Calculated properties

compound & symmetry & case & method & remark & result & lab value \\
\hline
trigonal Al$_{2}$AsGa$_{2}$N$_{3}$ & P3m1, No. 156 & under uniaxial strain of -2.4% in the [0001] direction & r²SCAN & - & average volume per atom 13.3 Å^3/atom & - \\
orthorhombic C$_{2}$N$_{2}$S & Cmce, No. 64 & - & rVV10 & - & 50th-percentile optical transition energy 7.117 eV & - \\
CoPtNi2Si4 & I4mm & on the lattice of CoPtNi2Al4 & r²SCAN & - & average DOS within approximately ±0.2 eV of the Fermi level 0.354 states/eV per atom & - \\
tetragonal BaClSe$_{2}$Y & P4/mmm, No. 123 & - & PET-MAD-S 1.6+D3(BJ) (machine-learned potential) & - & bulk elastic modulus 50 GPa & - \\
rhombohedral C$_{2}$N$_{2}$TaZr$_{3}$ & R$\bar{3}$m, No. 166 & -1% biaxial strain parallel to (0001) & mTASK & - & average DOS within approximately ±0.2 eV of the Fermi level 0.263 states/eV per atom & - \\
orthorhombic Fe$_{3}$Ni$_{6}$PdPt$_{2}$ & Pmm2, No. 25 & - & EAM (force field) & - & bulk elastic modulus 168 GPa & - \\
SrPdAgAsSb & P4/nmm & - & HSE06 & doubtful: it includes the strain energy of another functional's geometry & formation enthalpy -0.65 eV per atom & - \\
monoclinic C$_{6}$H$_{4}$BBrO$_{2}$ & C2/c, No. 15 & (001)-plane biaxial strain: -2.25%, cell clamped out of plane & rVV10 & doubtful & hole effective mass (harmonic mean over directions) 2.948 m₀ & - \\
tetragonal Co$_{6}$Ga$_{4}$LiZn & I4/mmm, No. 139 & (100)-plane biaxial strain: +1%, cell clamped out of plane & r²SCAN & - & average DOS within approximately ±0.4 eV of the Fermi level 0.667 states/eV per atom; strain energy E$_{s}$ 2.900 meV atom⁻¹; ⟨σ$_{∥}$⟩ (tension positive) 3.932 GPa & - \\
tetragonal Fe$_{2}$Ga$_{4}$Sc & I4/mmm, No. 139 & pressurized to 2 GPa & PBEsol & - & net magnetic moment μ 0.48 Bohr magnetons per atom & - \\
TaNb5C3Se6 & Cm & - & rVV10 & - & formation enthalpy -0.76 eV per atom & - \\
La2Cu4GeSb3 & P-4m2 & - & SevenNet-0 (machine-learned potential) & - & lowest Γ-point phonon frequency excluding acoustic modes (imaginary reported as negative) -30.38 1/cm & - \\
Mg3Y4Co2 & P2/m & +0.75% uniaxial strain along [100] & HSE06 & - & average DOS within approximately ±0.2 eV of the Fermi level 0.558 states/eV per atom & - \\
tetragonal GeMn$_{4}$SiV$_{2}$ & P4/mmm, No. 123 & - & r²SCAN & - & formation enthalpy -0.11 eV per atom & - \\
AgAlSe2 & P-4m2 & -3% biaxial strain in the (001) plane & HSE06 & - & calculated smallest direct gap 1.933 eV; 50th-percentile optical transition energy 6.728 eV; strain energy E$_{s}$ 9.895 meV atom⁻¹; ⟨σ$_{∥}$⟩ (tension positive) -2.222 GPa & unstrained AgAlSe2 (I-42d): band gap 2.55 eV \\
monoclinic Cd$_{4}$PbS$_{3}$Se$_{2}$ & C2/m, No. 12 & - & PET-OMAD-S (machine-learned potential) & - & G$_{VRH}$ 29.25 GPa; Hill Young's modulus E$_{H}$ 76.45 GPa; polycrystalline Poisson's ratio ν (Hill average) 0.307; polycrystalline longitudinal sound velocity 3.898 km/s; S-wave velocity of the polycrystalline material 2.058 km/s; Debye temperature from elastic constants 244.8 K & - \\
tetragonal NiRuSi & P4/nmm, No. 129 & - & r²SCAN & - & volumetric mass density 8.502 g/cc; avg. NN distance r$_{NN}$ 2.341 Å; length of lattice vector a 3.484 Å; unit-cell parameter c 6.046 Å; average distance from the Ru site to its 13 nearest neighbors 2.746 Å & - \\
monoclinic C$_{3}$H$_{3}$ClN$_{2}$O$_{3}$ & P2$_{1}$/m, No. 11 & - & vdW-DF3-opt2 & - & calculated smallest direct gap 3.243 eV & - \\
monoclinic CaGa$_{4}$Pd$_{2}$Si$_{2}$Sr & C2, No. 5 & - & HSE06 & - & average volume per atom 18.9 Å^3/atom & - \\
trigonal CHf$_{2}$ & P$\bar{3}$m1, No. 164 & - & r²SCAN & - & average volume per atom 16.5 Å^3/atom & - \\
rhombohedral K$_{2}$Li$_{2}$P$_{2}$Sr & R$\bar{3}$m, No. 166 & - & MACE-MPA-0 (machine-learned potential) & - & G$_{VRH}$ 9.25 GPa; Hill Young's modulus E$_{H}$ 23.43 GPa; elastic tensor component C$_{11}$ 51.13 GPa; elastic tensor component C$_{12}$ 11.42 GPa; elastic tensor component C$_{13}$ 6.96 GPa; elastic tensor component C$_{33}$ 17.98 GPa & - \\
monoclinic CdCu$_{2}$S$_{2}$Se$_{2}$Si & C2, No. 5 & sheared by +0.75% between the [100] and [010] axes & r2SCAN+D4+SOC & - & CBM effective mass 0.16 m₀ & - \\
cubic Fe$_{5}$Hf & F$\bar{4}$3m, No. 216 & - & r²SCAN & - & lowest Γ-point phonon frequency excluding acoustic modes (imaginary reported as negative) 162.9 1/cm & - \\
Al3P2As & C2/m & Immm order & rVV10 & - & calculated electronic band gap 0.00 eV & - \\
tetragonal Al$_{2}$NiRu & P4/mmm, No. 123 & - & PBEsol & - & formation enthalpy -0.73 eV per atom & - \\
PuGa & I4/mmm & - & PBEsol & - & average volume per atom 20.5 Å^3/atom & - \\
tetragonal IrRhSn$_{4}$ & P4/mmm, No. 123 & - & rMGGAC & - & average DOS within approximately ±0.2 eV of the Fermi level 0.351 states/eV per atom & - \\
orthorhombic B$_{2}$Ni$_{3}$ & Imma, No. 74 & - & PBEsol & - & average DOS within approximately ±0.2 eV of the Fermi level 0.375 states/eV per atom & - \\
orthorhombic BaGa$_{2}$MgZn & F222, No. 22 & - & PBEsol & - & average DOS within approximately ±0.4 eV of the Fermi level 0.459 states/eV per atom; relative energy E$_{rel}$ (reference: I$\bar{4}$m2 ordering) -5.600 meV atom⁻¹ & - \\
α-CTa$_{2}$ & P$\bar{3}$m1, No. 164 & +3% biaxial strain parallel to (11$\bar{2}$0) & vdW-DF-C09 & - & average DOS within approximately ±0.2 eV of the Fermi level 0.224 states/eV per atom & - \\
orthorhombic Al$_{4}$As$_{3}$Ga$_{4}$P$_{5}$ & Pmm2, No. 25 & - & M11-L & - & absorption edge at α = 10 μm⁻¹ 2.911 eV; optical reflectance for 589 nm light 29.22 %; refractive index n (λ = 589 nm) 3.352; imaginary part of the refractive index at 589 nm 0.049; refractive index n (λ = 193 nm) 1.661; imaginary part of the refractive index at 193 nm 2.784 & - \\
tetragonal Al$_{2}$Ba$_{2}$O$_{5}$ & P4/mmm, No. 123 & - & HSE06 & doubtful: two programs disagree under PBEsol & formation enthalpy -2.89 eV per atom & - \\